{"compound": "ordered TiTaSi1.5Ge0.5", "space_group": "Pmm2, No. 25", "method": "PBEsol", "formation energy [eV per atom]": -0.43}
{"compound": "Pb2ZnTe3", "space_group": "I-4m2, No. 119", "system": "at the lattice parameters of Cd2ZnTe3", "method": "PBEsol", "mean distance to the nearest neighbour [Å]": 2.696, "mean distance from the Pb site to its 4 nearest neighbours [Å]": 2.894}
{"compound": "CuZrH6", "space_group": "R-3m, No. 166", "method": "PBEsol", "volume [Å³ per atom]": 6.4}
{"compound": "alpha-tin", "space_group": "Fd-3m, No. 227", "method": "PBE", "Poisson's ratio (Hill average)": 0.259, "Vickers hardness (empirical estimate) [GPa]": 3.101, "longitudinal speed of sound in a polycrystal [km/s]": 3.435, "transverse speed of sound in a polycrystal [km/s]": 1.958, "elastic Debye temperature [K]": 194.8, "experiment": "Debye temperature = 210 K (gray, calorimetric, low-temperature limit); Sn (I41/amd): Vickers hardness = 5 kgf/mm² (typical value), transverse speed of sound = 1670 m/s (298 K, rolled); Sn (phase not stated): longitudinal speed of sound = 3.32 km/s (bulk (plate) velocity); Sn (tetragonal, I41/amd): Poisson's ratio = 0.33 (298 K)"}
{"compound": "MgS (magnesium sulfide)", "space_group": "F-43m, No. 216", "method": "AM05", "volume [Å³ per atom]": 22.7, "experiment": "MgS (Fm-3m): volume = 17.61 Å³/atom (diffraction)"}
{"compound": "Co4Al3Fe", "space_group": "Im-3m", "method": "SevenNet-0 (machine-learned potential)", "volume [Å³ per atom]": 11.8}
{"compound": "GaInN2", "space_group": "R-3m", "method": "PBE", "formation energy [eV per atom]": 0.21}
{"compound": "Ge3Si", "space_group": "C2/m", "system": "-1% biaxial strain in the (001) plane", "method": "PBEsol", "longest distance from Si to its first shell of neighbours [Å]": 2.417, "strain normal to the (001) plane [%]": 0.651}